GGA-PBEsol run on CaZnSn intermetallic in No. 12 finished: volume = 23.2 Å³/atom [experiment: CaZnSn (P63mc): volume 23.86 Å³/atom (diffraction)]
GGA-PBEsol run on Al5P2AsSb2 in No. 119 finished: electron effective mass = 0.31 m_e
r²SCAN run on CdAlSiN3 in No. 4, -3% (100) biaxial strain finished: lowest optical phonon at the zone centre (negative if imaginary) = 118.8 cm⁻¹
MACE-MPA-0 (machine-learned potential) run on Mg2Cu3S4Te in No. 160 finished: volume = 21.8 Å³/atom
HSE run on ScTa2Al4 intermetallic in No. 139 finished: lowest optical phonon at the zone centre (negative if imaginary) = 135.4 cm⁻¹
DFT-LDA run on NbPtGa intermetallic in No. 216 (remark: without LO-TO splitting) finished: highest zone-center phonon = 218 cm-1
vdW-DF-C09 run on BaMnSO in No. 11 (remark: doubtful: it includes the strain energy of another functional's geometry) finished: formation energy = -2.04 eV/atom
PET-OMat-S (machine-learned potential) run on NiAs-type PtSn in P63/mmc, -1.5% biaxial strain in the (0001) plane finished: lowest optical phonon at the zone centre (negative if imaginary) = 84.57 cm⁻¹